Computed values

PET-OMat-S (machine-learned potential) gives AuCuSb2 (P-3m1) an elastic stiffness c44 of 18.85 GPa, a νH of 0.389, an isotropic aggregate VP of 3.278 km/s, a polycrystalline transverse sound velocity of 1.395 km/s and a Debye temperature (elastic) of 167.4 K.
PBEsol gives Li4BaMgSi2 (Pmm2) a calculated E_gap of 0.00 eV.
PBEsol gives YPaO4 (I41/amd) (+3% biaxial strain parallel to (001)) a lowest zone-center optical phonon frequency (negative if imaginary) of 124.0 cm⁻¹, a mean high-frequency relative permittivity of 5.515, a zero-frequency electronic refractive index (directional average) of 2.349 and a birefringence (ne − no) of 0.011.
PBEsol predicts that YLuO3 (P-3m1) (cell parameters taken from LaLuO3) has a hole effective mass (harmonic mean over directions) of 0.934 m₀.
LDA predicts that matlockite-type BaFBr (under uniaxial strain of +2.4% in the [110] direction) has a mean high-frequency relative permittivity of 3.380 and a zero-frequency electronic refractive index (directional average) of 1.838. Experimentally, unstrained BaFBr (P4/nmm) has a refractive index of 1.738 (powder, at 589 nm, in the basal plane, grain immersion in white light).
SCAN predicts that KTiOSe (Pmm2) (+1.5% biaxial strain parallel to (100)) has a net magnetic moment μ of 0.25 μB per atom.
LDA predicts that LaCeB8C4 (I4/mmm) has a ΔHf of 0.00 eV/atom.
PBE predicts that Ru3Cu2 (P-3m1) has a net magnetic moment μ of 0.19 μB per atom.
PET-OMat-S (machine-learned potential) predicts that IrPt3 (P4/mmm) (shear strain of +3.6% between the [100] and [001] directions) has an E_strained − E_unstrained of 6.242 meV atom⁻¹ and a shear stress component of 3.610 GPa.
r2SCAN predicts that Rb2AuGaCl6 (Fm-3m) has a volume of 26.2 Å3/atom.
WC predicts that Au3Ag2In2Sb3 (Pm) (remark: doubtful: it includes the strain energy of another functional's geometry) has a ΔHf of 0.01 eV/atom.
PET-MAD-S 1.6 (machine-learned potential) gives TaNb3N4 (Pmm2) (remark: without LO-TO splitting) a maximum zone-center phonon frequency (no LO-TO splitting) of 629 cm⁻¹.
PET-MAD-S 1.6 (machine-learned potential) predicts that RbMgInP2 (P-4m2) has a bulk modulus B of 29 GPa.
r2SCAN gives C40 VSi2 (under uniaxial strain of -1.6% in the [11-20] direction) a unit-cell edge length c of 6.337 Å, a density ρ of 4.797 g/cm3, an average nearest-neighbor distance of 2.471 Å, a minimum distance from Si to its nearest neighbors of 2.462 Å, a largest Si–ligand distance in the first coordination shell of 2.659 Å and an avg. transverse strain εT of 0.218 %. When unstrained VSi2 (C40, P6222) is measured, a = 4.56, c = 6.36 Å. When unstrained VSi2 (CrSi2 type, P6222) is measured, the density is 4.71 g/cm³ (X-ray).
PET-OMat-S+D3(BJ) (machine-learned potential) gives ordered W0.2Mo0.8S2 (Cm) a G_VRH of 36.10 GPa, an E_VRH of 89.80 GPa and a νH of 0.244.
PBEsol predicts that Ti2WGe6 (C222) (+1.5% biaxial strain parallel to (001)) has an electronic density of states near the Fermi level (within about 0.2 eV) of 0.321 states/eV per atom, an E_strained − E_unstrained of 6.591 meV atom⁻¹ and an average in-plane normal stress (+ tensile, − compressive) of 4.595 GPa.
PBEsol+D3(BJ) predicts that ordered Sn0.5Si0.5O2 (Cmmm) (+1% biaxial strain parallel to (001)) has a calculated E_gap of 1.94 eV.
r²SCAN+rVV10 gives WVSi2 (Pmm2) (+1.2% biaxial strain parallel to (010)) an electronic density of states near the Fermi level (within about 0.2 eV) of 0.512 states/eV per atom, a Fermi-surface average of vF of 3.986 10⁵ m/s, an E_strained − E_unstrained of 1.475 meV atom⁻¹ and an average in-plane normal stress (+ tensile, − compressive) of 1.338 GPa.
MACE-MPA-0 (machine-learned potential) predicts that TaMoN2 (Pmm2) has a bulk modulus B of 418 GPa.
PBE+D3(BJ) gives WV2ReS8 (P-6m2) (remark: doubtful) an electronic density of states near the Fermi level (within about 0.4 eV) of 0.496 states/eV per atom and a largest local spin magnetic moment μ_spin of 0.497 μ_B.
SevenNet-0 (machine-learned potential) predicts that Sr2SnHfO6 (P4/mmm) has a volume of 14.1 Å3/atom.
PBE predicts that Sr2Hf7O16 (R-3) (-2.25% biaxial strain parallel to (0001)) has an a-axis length of 6.259 Å, a unit-cell edge length c of 27.24 Å, a density ρ of 9.058 g/cm3, an average nearest-neighbor distance of 2.106 Å, a minimum distance from Hf to its nearest neighbors of 2.041 Å and a largest Hf–ligand distance in the first coordination shell of 2.278 Å.
HSE06 gives a 2D sheet of CrSBr a valence band maximum below the vacuum level of 7.07 eV.
PBE gives InGaS3 (R3c) (+1.6% biaxial strain in the (0001) plane) (remark: doubtful) an average nearest-neighbor distance of 2.454 Å and a minimum distance from S to its nearest neighbors of 2.415 Å.